Simulation summary

## zinc blende CdS, +6.75% [001]/[110] shear strain
HSE06 results
calculated E$_g$: 1.97 eV
observed: unstrained CdS (zincblende, F-43m): band gap 2.4 eV (300 K, direct)

## tetragonal CGe$_2$Pb$_2$Sn (space group I$\bar{4}$m2), +5.4% [001]/[110] shear strain
PBEsol results
calculated E$_g$: 0.00 eV

## cubic CoGaNi$_2$ (space group F$\bar{4}$3m)
PBEsol results
mean atomic volume: 11.0 A^3/atom

## trigonal Bi$_2$SrZn$_2$ (space group P$\bar{3}$m1)
HSE06 results
compression modulus: 39 GPa

## tetragonal Al$_4$NiPt (space group P4/mmm)
r2SCAN results
mean atomic volume: 16.1 A^3/atom

## Sr2AgO4 (space group I4/mmm)
LDA results
electronic density of states near the Fermi level (within about 0.2 eV): 0.143 states/eV per atom
Voigt–Reuss–Hill shear modulus: 64.65 GPa
VRH Young's modulus: 165.6 GPa
elastic stiffness c11: 250.1 GPa
elastic stiffness c12: 45.74 GPa
elastic stiffness c13: 67.59 GPa

## rhombohedral H$_6$Li$_2$MgZn (space group R3), pressure: 3 GPa
PBEsol results
lowest zone-center optical phonon frequency (negative if imaginary): 149.5 cm⁻¹
relative permittivity ε$_r$ (electronic contribution, averaged over directions): 5.202
n$_∞$ (orientational average): 2.281
signed birefringence (n$_ε$ − n$_ω$): 0.038

## tetragonal Al$_4$Sb$_5$Sc (space group I$\bar{4}$)
SevenNet-l3i5 (machine-learned potential) results
remark: without LO-TO splitting
highest-frequency Γ mode without LO–TO splitting: 269 cm⁻¹

## orthorhombic CNbZr$_2$ (space group Cmcm), +3% (010) biaxial strain
PBEsol results
longest C–neighbour distance in the first coordination sphere: 2.662 angstrom
out-of-plane strain ε$_⊥$ for the (010) orientation: -2.228 %

## orthorhombic ordered Mg$_{0.5}$Zn$_{0.5}$Te (space group Pmc2$_1$), +1.2% (100) biaxial strain
r²SCANh results
calculated E$_g$: 2.60 eV

## monoclinic ordered Ga$_2$Se$_{0.5}$S$_{2.5}$ (space group Cm)
r²SCAN+D3(BJ) results
mean atomic volume: 20.5 A^3/atom

## hexagonal CCuN (space group P6mm), lattice parameters set to AuCN values
sX-LDA results
calculated minimum vertical band gap: 3.950 eV

## hexagonal Ag$_3$Ru (space group P$\bar{6}$m2), lattice parameters set to RuRh$_3$ values
HSE06 results
remark: doubtful
magnetic moment per atom: 0.29 μB/atom

## hexagonal In$_2$IrMg$_4$Pt (space group P$\bar{6}$m2)
PBEsol results
remark: without LO-TO splitting
highest-frequency Γ mode without LO–TO splitting: 307 cm⁻¹

## monoclinic AsCs$_2$PZn$_2$ (space group C2/m)
r2SCAN results
mean atomic volume: 29.5 A^3/atom

## CaZnBr2 (space group R-3m), on the lattice of CaHgBr2
LDA results
relative permittivity ε$_r$ (electronic contribution, averaged over directions): 3.611
n$_∞$ (orientational average): 1.900
signed birefringence (n$_ε$ − n$_ω$): -0.093

## LiZrRhSi (space group F-43m)
MS2 results
mean atomic volume: 14.6 A^3/atom

## rhombohedral MgN$_2$Sn (space group R3m)
r2SCAN results
mean atomic volume: 14.1 A^3/atom

## monoclinic Al$_2$O$_4$Sr
GAM results
calculated minimum vertical band gap: 4.189 eV
observed: optical gap 6.5 eV (onset of fundamental absorption in VUV spectra)

## Sb3GaS4Te2 (space group Cm)
LDA results
E$_f$: -0.12 eV per atom

## orthorhombic K$_2$Rb$_2$SSe (space group Pmn2$_1$)
r2SCAN results
static relative permittivity: 8.0

## FeCo2PdN (space group P4/mmm), +2.25% shear strain between [110] and [001]
r2SCAN results
magnetic moment per atom: 1.33 μB/atom

## YTeBr (space group Pmmn), +2% biaxial strain in the (001) plane
evGW0@PBEsol results
calculated E$_g$: 2.65 eV

## orthorhombic MgSe$_3$Zn$_2$ (space group Pmn2$_1$), lattice parameters set to MgZn$_2$S$_3$ values
DD-PBE0 results
calculated minimum vertical band gap: 3.493 eV

## tetragonal Ge$_2$V (space group I4/mmm)
RPA@r²SCAN results
E$_f$: -0.12 eV per atom

## tetragonal Au$_2$Sn (space group I4/mcm)
LDA results
E$_f$: -0.10 eV per atom

## ScMnPt2 (space group I4/mmm)
PBEsol results
electronic density of states near the Fermi level (within about 0.2 eV): 0.496 states/eV per atom
average v$_F$: 4.344 10⁵ m/s
degree of spin polarisation around E$_F$: -46.21 %
Voigt–Reuss–Hill shear modulus: 74.93 GPa
VRH Young's modulus: 196.2 GPa
elastic stiffness c11: 232.3 GPa

## tetragonal Hg$_2$Mg$_2$Se$_3$Te (space group P$\bar{4}$m2)
PET-OMat-S (machine-learned potential) results
remark: without LO-TO splitting
highest-frequency Γ mode without LO–TO splitting: 283 cm⁻¹

## tetragonal InLuScZn (space group I4/mmm)
LDA+SOC results
calculated E$_g$: 0.00 eV

## orthorhombic AgAu (space group Pmmn)
HSE06 results
remark: doubtful: it includes the strain energy of another functional's geometry
E$_f$: -0.04 eV per atom
observed: Ag0.5Au0.5 (alloy, Fm-3m): formation enthalpy -0.95 kcal/mol, or -0.0412 eV/atom (solid solution)

## cubic CuHf$_3$N$_4$ (space group Pm$\bar{3}$m)
r2SCAN results
compression modulus: 276 GPa

## Ba4O3F2 (space group C2/m)
r2SCAN results
calculated density: 4.999 g cm⁻³
mean nearest-neighbour distance: 2.636 angstrom
lattice constant a: 13.15 angstrom
cell parameter along the b axis: 3.883 angstrom
c: 9.949 angstrom
∠(a, c) of the conventional cell: 123.8 degrees